Computed values

When an In atom occupying a Mo lattice site (In_{Mo}) (site 2 of 2) in orthorhombic Mo2ReS8Zr (space group Pmm2) (substituted fraction x = 1/4) is calculated with BEEF-vdW, the DOS within ~0.4 eV of EF is 0.447 states/eV per atom. When cubic ordered Ba0.5Sr0.5Ta0.5Nb0.5O3 (space group F-43m) is calculated with LDA, the DOS within ~0.4 eV of EF is 0.250 states/eV per atom. We ran GGA-PBEsol on a Fe atom occupying a Cu lattice site (Fe_{Cu}) in orthorhombic Cu4LaSc (space group Cmmm) (substituted fraction x = 1/16) and found that its DOS within ~0.4 eV of EF is 0.760 states/eV per atom, its spin polarisation in the vicinity of the Fermi level is -12.97 %, its cell spin magnetic moment is 1.047 μ_B and its max. atomic spin moment ms is 1.604 μ_B. When a Lu atom occupying an Y lattice site (Lu_{Y}) in tetragonal Cu4Y (space group I4/mmm) (dopant: Lu, 25%) is calculated with r²SCAN, the DOS within ~0.4 eV of EF is 0.427 states/eV per atom. We ran r²SCAN on MnFeCoSi (space group F-43m) and found that its DOS within ~0.4 eV of EF is 0.537 states/eV per atom, its spin polarisation in the vicinity of the Fermi level is 78.63 % and its max. atomic spin moment ms is 2.769 μ_B. Measurements on it find an ordered moment of 2.22 μB (polycrystal, for Mn, 295 K, XMCD sum rules). We ran optB88-vdW on cubic CuZn (space group Fd-3m) and found that its DOS within ~0.4 eV of EF is 0.267 states/eV per atom. When tetragonal Al2Mg6Sr (space group P4/mmm) is calculated with HSE, the DOS within ~0.4 eV of EF is 0.382 states/eV per atom. When a neutral Al monovacancy (V_{Al}) (site 1 of 3) in monoclinic Al3CoNi3Pt (space group Pm) (24 atoms per supercell) is calculated with optB88-vdW, the DOS within ~0.4 eV of EF is 0.720 states/eV per atom.